DFT results

KCuFe2S4 [Pc] was studied in DFT-r2SCAN, where its calculated band gap equals 0.66 eV.
Within r²SCAN+rVV10, NaMn2AsTe [P2/m] is found to have a calculated band gap of 1.15 eV.
thallium monotelluride [I4/mcm] was studied in DFT-HSE06, where its calculated band gap equals 0.25 eV.
Within DFT-HSE06, TcClF3 [P-4n2] is found to have a calculated band gap of 3.02 eV.
Within DFT-r2SCAN, ScB2C [Cmmm] is found to have a calculated band gap of 0.00 eV.
NaCuSe [P6_3/mmc] was studied in DFT-HSE06, where its calculated band gap equals 1.11 eV.
Ni9O10 [C2/m] was studied in r²SCAN+U, where its calculated band gap equals 0.00 eV.
Within DFT-HSE06, ordered Sr0.5Ca0.5Cu2S2 [P2/m] is found to have a calculated band gap of 2.30 eV.
Cu4NbS4Cl [I-4] was studied in DFT-HSE06, where its calculated band gap equals 2.22 eV.
Within DFT-HSE06, double perovskite La2MgPtO6 is found to have a calculated band gap of 3.90 eV.
Experiment gives MgTiO3 (R-3) a band gap of 3.7 eV (geikielite). ilmenite magnesium titanate was studied in r²SCANh, where its calculated band gap equals 5.02 eV.
Within r²SCAN+U, Ag3NiF6 [Pmma] is found to have a calculated band gap of 0.47 eV.
BeMnAl2O6 [P-1] was studied in r²SCAN+U, where its calculated band gap equals 2.26 eV.
In experiments on Sr2NiTeO6 (C2/m), the band gap is 3.71 eV (powder, 298 K, diffuse reflectance). Within DFT-HSE06, Sr2NiTeO6 [I4/m] is found to have a calculated band gap of 3.69 eV.
ordered Cs0.75Rb0.25Pb [Pmn2_1] was studied in DFT-HSE06, where its calculated band gap equals 0.93 eV.
RbNaHfTe3 [C2/c] was studied in r²SCAN+rVV10, where its calculated band gap equals 1.20 eV.
Si2O3F2 [Fdd2] was studied in DFT-PBE, where its calculated band gap equals 5.80 eV.
Within DFT-r2SCAN, Li7Zr2Tl3 [I4/mmm] is found to have a calculated band gap of 0.00 eV.
BaSr2Mn3O9 [P4/mmm] was studied in r²SCAN+U, where its calculated band gap equals 0.74 eV.
Within evGW0, Y2(OH)3F3 [P-6] is found to have a calculated band gap of 8.97 eV.
Sn5Sb2Te8 [P-3m1] (start: r²SCAN) was studied in GW (G0W0@r²SCAN), where its calculated band gap equals 0.32 eV.
CdGe2O5 [P-1] was studied in DFT-HSE06, where its calculated band gap equals 3.60 eV.
In the lab, Co2O3 (phase not stated) shows a band gap of 1.8 eV (approximate value). Within DFT-HSE06, cobalt(III) oxide [R-3c] is found to have a calculated band gap of 3.64 eV.
Experiment gives As2TeSe2 (amorphous) an optical gap of 1.0 eV (298 K, photon energy where absorption coefficient is about 8 cm-1, optical transmission). Within r²SCAN+D4, As2TeSe2 [Cm] is found to have a calculated band gap of 1.39 eV.
K4VBr6 [Im-3m] was studied in r²SCAN+U+rVV10, where its calculated band gap equals 3.14 eV.
ZnGaAsTe [Pmn2_1] was studied in DFT-HSE06, where its calculated band gap equals 1.35 eV.
Within BEEF-vdW, Y2TlAs [P6_3/mmc] is found to have a calculated band gap of 0.00 eV.
Pb2SnF6 [P31m] was studied in DFT-r2SCAN, where its calculated band gap equals 2.85 eV.
Measurements on TlGaS2 (monoclinic layered, C2/c) find a band gap of 2.46 eV (300 K). thallium gallium disulfide [I-4m2] was studied in HSEsol, where its calculated band gap equals 1.73 eV.
Within DFT-HSE06, Po2S [R3m] is found to have a calculated band gap of 1.11 eV.
CsY2CuTe4 [Cmcm] was studied in DFT-HSE06, where its calculated band gap equals 1.28 eV.
Cs3Ca2Br7 [I4/mmm] was studied in r²SCAN+rVV10, where its calculated band gap equals 5.03 eV.